In experiments on NbB2 (P6/mmm), the band gap is 0 eV (AlB2 type, a metal, no gap). We ran PBEsol on AlB2-type NbB2 and found that its computed electronic band gap is 0.00 eV. When TiMoAlC (P63mc) is calculated with PBE, the density of states N(E) averaged over approximately EF ± 0.2 eV is 0.431 states/eV per atom. Experimentally, CuInS2 (I-42d) has a volume of 21.20 Å³/atom (diffraction). We ran PBE on CuInS2 (R-3m) and found that its volume per atom is 23.5 A^3/atom. When ScAlN2 (P-4m2) (-1.6% biaxial strain in the (001) plane) is calculated with PBEsol, the bulk modulus B is 177 GPa. We ran PBE on LiPt (P-6m2) and found that its average electron speed at the Fermi level is 8.696 10⁵ m/s, its free-carrier plasma energy averaged over all directions is 6.880 eV, its ωp (basal plane) is 8.050 eV, its c-axis Drude plasma frequency is 3.523 eV, its bulk resistivity × MFP, directional mean is 9.634 10⁻¹⁶ Ω m² and its ab-plane ρ × λ is 7.232 10⁻¹⁶ Ω m². Experiment gives ScSb (Fm-3m) at ambient pressure a volume of 24.87 Å³/atom (diffraction). We ran PBEsol on rock-salt ScSb (Fm-3m) (at 3 gigapascals) and found that its volume per atom is 23.5 A^3/atom. In the lab, unstrained BPO4 (I-4) shows a volume of 10.38 Å³/atom (diffraction). When cristobalite-type BPO4 (I-4) (+2% biaxial strain in the (100) plane) is calculated with r2SCAN, the volume per atom is 10.9 A^3/atom. When B2PSb (R3m) (+2% biaxial strain in the (0001) plane) is calculated with PBEsol, the lowest ω_opt(Γ) (< 0 if imaginary) is 146.9 cm-1.